DFT results

[MACE-MPA-0 (machine-learned potential)] SrSnP (P4/nmm): volume = 28.9 Å³/atom
[PET-OMAD-S (machine-learned potential)] Ta2TiC3 (Immm), (010) surface, t_film = 8.9 Å: surface energy = 1.76 J/m2
[revPBE+D3(BJ)] InSbSeTe2 (R3m), two-dimensional crystal, 3L (remark: doubtful: the gap is so narrow that the bands may be inverted): mean electron mass = 0.29 m_e
[DFT (PBEsol)] Heusler Ni2MnSn, (110) surface, t_film = 6.3 Å: mean distance to the nearest neighbour = 2.515 Å, distance between the film's outermost nuclei = 4.629 Å, shortest distance between two atoms = 2.456 Å
[LAK] chalcopyrite BeSiAs2 (I-42d), (110) surface, 11.3 Å film (remark: doubtful: it includes the strain energy of another functional's geometry): surface energy = 1.02 J/m2
[r2SCAN+rVV10] scandium sesquitelluride, two-dimensional crystal: calculated band gap = 0.91 eV
[DFT (PBE)] SiGe3O8 (C2): density = 3.326 g/cm³, lattice constant a = 7.205 Å, lattice constant b = 7.196 Å, lattice constant c = 7.203 Å, β of the conventional cell = 90.10 °, mean distance from Si to its 4 nearest neighbours = 1.636 Å
[PBE+D3(BJ)] Nb2S3Se (P3m1), neutral niobium-site vacancy (VNb) (next to 3 S and 3 Se), 24-atom supercell (remark: doubtful): density of states within about 0.4 eV of the Fermi level = 0.541 states/eV per atom
[HSE06@PBE] platinum(IV) oxide (P6_3mc), two-dimensional crystal, 4L: calculated band gap = 2.90 eV; vs expt.: PtO2 (P-3m1): band gap = 1.3 eV (film, optical)
[PBE+D3(BJ)] BiSbSeTe2 (P-1), neutral selenium antisite on the bismuth site (SeBi), 30-atom supercell: calculated gap between filled and empty levels = 0.000 eV
[SCAN] Ta4NbVN6 (P3): volume = 11.0 Å³/atom
[r2SCAN meta-GGA] manganese monoxide (R-3m): lattice constant a = 3.152 Å, lattice constant c = 7.504 Å; vs expt.: a = 4.45 Å (NaCl type, rhombohedrally distorted)
[DFT-LDA] In3AlO6 (R3), neutral aluminum-site vacancy (VAl), 40-atom supercell: net spin moment of the cell = 3 μB, largest spin moment on one atom = 0.322 μB
[WC] Sc2Al3GaN6 (Cm) (remark: doubtful: it includes the strain energy of another functional's geometry): energy of mixing from Sc5GaN6 and Al5GaN6 in the C2/m structure = 81.64 meV/atom
[DFT (PBEsol)] PbSiGe2 (Pmn2_1): energy of formation = 0.19 eV/atom
[r2SCAN+D3(BJ)] vanadium(IV) selenide (P-3m1), two-dimensional crystal, 3L: density of states within about 0.2 eV of the Fermi level = 0.776 states/eV per atom